CaS2 (Immm)
functional: WC
min. optical phonon freq. at Γ (imag. as negative): 114.0 cm^-1

SrMgZrPt2 (I-4m2), on the lattice of SrMgTiPt2
functional: r²SCAN
DOS within ~0.2 eV of E$_{F}$: 0.761 states/eV per atom
free-carrier plasma energy averaged over all directions: 3.365 eV
intraband plasma energy for polarisation parallel to the basal plane: 3.412 eV
intraband plasma frequency ω$_{p}$ (E ∥ c): 3.269 eV
mean ρ$_{0}$ × λ over crystal directions: 16.61 10⁻¹⁶ Ω m²
bulk resistivity × MFP, basal plane: 15.88 10⁻¹⁶ Ω m²

TiSi3O8 (Cmmm)
functional: G0W0+BSE
binding energy E$_{b}$ of the lowest-energy direct exciton: 0.741 eV
refractive index n at 589 nm with electron-hole interaction: 1.992

Cs$_{2}$AgBiBr$_{6}$ (Fm$\bar{3}$m)
functional: LDA
calculated lowest direct band-gap energy E$_{dir}$: 2.167 eV
lab value: Cs2AgBiBr6 (Fm-3m): smallest direct gap 2.5 eV (film, optical absorption)

SbTeSe (P$\bar{1}$)
functional: r²SCAN
remark: doubtful: the cell's symmetry or starting geometry may have kept it from a lower structure
average volume per atom: 31.9 Å3/atom

Sn5SSe4 (I4/mmm)
functional: GGA-PBEsol
average volume per atom: 25.7 Å3/atom

ZrNbAs (I4/mmm), -0.8% biaxial strain in the (001) plane
functional: HSE
remark: without LO-TO splitting
highest optical phonon frequency at Γ: 295 cm^-1

Fr2MoOBr5 (I4mm), on the lattice of Fr2MoOCl5
functional: TPSS
largest on-site spin moment: 0.824 Bohr magnetons

YZnCuSi$_{2}$ (I$\bar{4}$m2)
functional: HSE
DOS within ~0.2 eV of E$_{F}$: 0.234 states/eV per atom
G$_{Hill}$: 57.79 GPa
polycrystalline Young's modulus (Hill): 146.2 GPa
elastic stiffness coefficient c$_{11}$: 185.6 GPa
elastic stiffness coefficient c$_{12}$: 42.71 GPa
elastic stiffness coefficient c$_{13}$: 74.40 GPa

Zr3VIn2C2 (P3m1)
functional: TM
average volume per atom: 16.8 Å3/atom

CaMg$_{2}$P$_{2}$ (P$\bar{3}$m1)
functional: r2SCAN+rVV10
m$_{e}$*: 0.41 m_0

CdZn$_{2}$Te$_{3}$ (P31m)
functional: r²SCAN
calculated energy gap: 1.44 eV